Computed values

Task: estimate the DFT-r2SCAN result for In2Ge2O7 [Fd-3m, No. 227].
Answer: calculated band gap Eg 2.07 eV
Experimentally, In2Ge2O7 (C2/m) has a band gap of 4.43 eV.

Task: estimate the HSE06@PBE result for monoclinic HfO2 [P21/c, No. 14].
Answer: calculated band gap Eg 5.83 eV
As measured, HfO2 (P21/c) has a band gap of 5.8 eV (monoclinic).

Q: What does DFT-PBE give for the (11-20) surface of ZnHgSTe [P3m1, No. 156] (t_film = 8.6 Å)?
A: The calculated band gap Eg is 1.14 eV.

Q: What does HSE06@PBE give for the (11-20) surface of GaAl2AsSb2 [P3m1, No. 156] (t_film = 4.3 Å)?
A: The calculated band gap Eg is 2.10 eV.

Q: What does DFT-PBEsol give for the (11-20) surface of In3P2As [P3m1] (8.4 Å film)?
A: The calculated band gap Eg is 1.12 eV.

Q: What does optB88-vdW give for an atomically thin sheet of ZrSe3 [P21/m, No. 11] (2 ML)?
A: The calculated band gap Eg is 0.00 eV.
When bulk ZrSe3 (ZrSe3 type, P21/m) is measured, the optical gap is 1.25 eV.

Q: What does DFT-r2SCAN give for an atomically thin sheet of ScCl3?
A: The calculated band gap Eg is 4.39 eV.

Task: estimate the BLYP result for the (100) surface of Y2ScInN4 [I4/mmm, No. 139] (t_film = 11.9 Å).
Answer: calculated band gap Eg 0.33 eV

Task: estimate the HSE06@PBE result for the (10-10) surface of Li3Al2GaO6 [P31m] (13.9 Å film).
Answer: calculated band gap Eg 3.47 eV

Task: estimate the optB88-vdW result for BaSi2 [I41/amd, No. 141].
Answer: calculated band gap Eg 0.00 eV
Experiment gives BaSi2 (Pnma) a band gap of 1.24 eV (diffuse reflectance).

Q: What does DFT-PBEsol give for the (110) surface of B2 ScAg [Pm-3m] (14.6 Å film)?
A: The calculated band gap Eg is 0.00 eV.

Q: What does DFT-PBE give for the (100) surface of BaAl4 [I4/mmm] (9.1 Å film)?
A: The calculated band gap Eg is 0.00 eV.

Task: estimate the PBEsol+D3(BJ) result for an atomically thin sheet of Ge2CO2 [I-4m2, No. 119] (2 ML).
Answer: calculated band gap Eg 1.60 eV

Task: estimate the TPSS result for the (0001) surface of ordered Si0.5Sn0.5 [P63/mmc, No. 194] (hydrogen-terminated film, 6.9 Å thick).
Answer: calculated band gap Eg 0.81 eV

Task: estimate the HSE06@PBE result for cubic perovskite SrSnO3.
Answer: calculated band gap Eg 2.78 eV
As measured, SrSnO3 (Pnma) has a band gap of 3.9 eV (powder, 295 K, UV-Vis-NIR reflectance).

Task: estimate the HSE06@PBE result for the (11-20) surface of α-GeTe (t_film = 16.9 Å).
Answer: calculated band gap Eg 1.01 eV
In the lab, bulk GeTe (R3m) shows an optical gap of 0.8 eV (crystalline, approximate absorption edge, probably Burstein-shifted above the true gap).

Task: estimate the DFT-PBEsol result for the (010) surface of In2AlP2Sb [Imm2] (6.3 Å film).
Answer: calculated band gap Eg 0.00 eV

Task: estimate the DFT-PBEsol result for a thin film exposing the (110) face of LiAg (t ≈ 11 Å, outermost Li atoms replaced with Mn).
Answer: calculated band gap Eg 0.00 eV

Q: What does DFT-PBE give for the (001) surface of MoP4 [C2/c, No. 15] (t_film = 10.8 Å)?
A: The calculated band gap Eg is 0.00 eV.

Task: estimate the DFT (LDA) result for the (11-20) surface of wurtzite MgO [P63mc] (9.9 Å film).
Answer: calculated band gap Eg 3.12 eV
In experiments on bulk MgO (rock-salt, Fm-3m), the band gap is 7.8 eV (approximate).

Task: estimate the DFT-r2SCAN result for the (001) surface of ThB12 [Fm-3m, No. 225] (t_film = 11.3 Å).
Answer: calculated band gap Eg 0.00 eV

Task: estimate the HSE06@PBE result for a sheet of 1T-HfS2 [P-3m1] (3 layers).
Answer: calculated band gap Eg 2.01 eV
Measurements on bulk HfS2 (P-3m1) find a band gap of 1.96 eV.

Task: estimate the HSE06@PBE result for GeSn2N4 [P21/m].
Answer: calculated band gap Eg 1.81 eV

Task: estimate the DFT-PBEsol result for the (110) surface of B1 YN (t_film = 6.9 Å).
Answer: calculated band gap Eg 1.02 eV
Measurements on bulk YN (Fm-3m) find a band gap of 1.5 eV.